When LuVO4 (I41/amd) is measured, the band gap is 3.76 eV (optical absorption).
Q: What does r²SCAN50 give for scheelite-type lutetium orthovanadate [I4₁/a]?
A: The calculated maximum gap around the Fermi energy is 8.075 eV and the calculated HOMO-LUMO gap is 8.075 eV.